Computed values

HfSeTe in P3m1, atomically thin sheet, number of layers: 3; MS2; D(E) averaged from about 0.2 eV below to about 0.2 eV above E_F: 0.199 states/eV per atom
La2ScAlO6 in Cm; DFT-PBEsol; average electron effective mass: 0.64 m_e
GST124 (GeSb2Te4) in R3m; DFT (LDA); computed max. energy gap near E_F: 0.248 eV; computed ε(lowest unoccupied) − ε(highest occupied): 0.248 eV
Ge3Si in P3m1, neutral Ge self-interstitial (Ge_i), 32-site supercell; DFT-r2SCAN (remark: doubtful: the cell, or its vacuum, may be too small for this result); computed ε(lowest unoccupied) − ε(highest occupied): 0.000 eV
Pt2NiCuAl5 in P3m1, (11-20) surface plane, 6.1 Å slab; DFT-PBEsol; D(E) averaged from about 0.2 eV below to about 0.2 eV above E_F: 0.520 states/eV per atom
gallium(III) phosphide (GaP), (110) surface plane, 11.7 Å slab; DFT-PBEsol (remark: doubtful: it includes the strain energy of another functional's geometry); surface energy σ: 0.91 J m-2; vs experiment: surface energy = 1.9 J/m² (zinc-blende, (110) face)
Co2NiSi6 in I4/mmm, (100) surface plane, 3.8 Å slab; DFT-PBEsol; surface energy σ: 1.80 J m-2
V3S4 in P63/m; DFT-r2SCAN; a-axis length: 9.075 Å; cell length c: 3.244 Å; vs experiment: a = 9.104, c = 3.297 Å (170 K, diffraction)
HfNbCN in R3m, Si substituting for C, under +1.5% of biaxial strain in the (0001) plane, 1 in 7; DFT-PBEsol; D(E) averaged from about 0.4 eV below to about 0.4 eV above E_F: 0.329 states/eV per atom
rocksalt lutetium monosulfide; DFT-PBEsol; a-axis length: 5.307 Å; vs experiment: a = 5.356 Å (diffraction)
Hg2SeTe in P3m1, (11-20) surface plane, 9.1 Å slab; revPBE (remark: doubtful: it includes the strain energy of another functional's geometry); surface energy σ: 0.00 J m-2
AlIn3P2AsSb in Pm; revTPSS; formation energy: -0.14 eV/atom
C49 TiSi2 in Cmcm, (001) surface, 8.9 Å film; PET-OMAD-S (machine-learned potential); surface energy σ: 1.85 J m-2
TaMoC2 in P-6m2, (11-20) surface plane, 4.4 Å slab; PET-MAD-S 1.6 (machine-learned potential); surface energy σ: 3.28 J m-2
Be3La2As2P2 in Amm2; DFT-PBE; mass density: 4.098 g/cc; mean nearest-neighbour (NN) spacing: 2.351 Å; a-axis length: 4.226 Å; unit-cell parameter b: 7.618 Å; cell length c: 13.01 Å; average distance between P and its 2 nearest neighbours: 2.164 Å
boron antimonide (BSb) in Fmm2, atomically thin sheet, number of layers: 3; rev-vdW-DF2 (remark: doubtful: the cells may differ in a second way, such as a distortion that only some of them made, so their differences needn't come from the stated change); cleaving energy: 0.13 J m-2
MoRuSi in F-43m, (110) surface plane, 6.1 Å slab; DFT (LDA); work function φ: 4.38 eV
TaPbS2 in P6_3/mmc, neutral S vacancy (VS), 32-atom cell, μ_i = μ_i(pure element); PET-OMat-S (machine-learned potential); formation enthalpy: 3.30 eV
nickel monosilicide (NiSi) in Pmmn, substitutional Cu impurity at the Ni site (CuNi), substitution level 1/16; DFT-PBEsol; D(E) averaged from about 0.4 eV below to about 0.4 eV above E_F: 0.311 states/eV per atom
GaAlAsP in Pm; DFT (LDA) (remark: doubtful: it includes the strain energy of another functional's geometry); enthalpy of mixing ΔH_mix from the Pmn21 end members GaAlAs2 and GaAlP2: 6.817 meV per atom
Sr2ScTaO6 in Fm-3m; DFT-PBEsol; orientationally averaged electronic relative permittivity ε_r,∞: 4.744; long-wavelength refractive index n_∞ averaged over polarisation directions: 2.178; birefringence (n_e − n_o): 0.000
PtNiGeSi in Pmn2_1, (100) surface plane, 7.0 Å slab; DFT-PBEsol; mean nearest-neighbour (NN) spacing: 2.329 Å; film thickness (nucleus to nucleus): 5.572 Å; shortest interatomic distance: 2.223 Å
orthorhombic indium monosulfide in Pnnm; DFT-PBEsol; formation energy: -0.55 eV/atom; vs experiment: formation enthalpy = -138.1 kJ/mol (298.15 K)
thallium lead iodide (TlPbI3) in Cmcm, (110) surface plane, 17.5 Å slab; DFT-r2SCAN; mean nearest-neighbour (NN) spacing: 3.191 Å; film thickness (nucleus to nucleus): 16.43 Å; shortest interatomic distance: 3.040 Å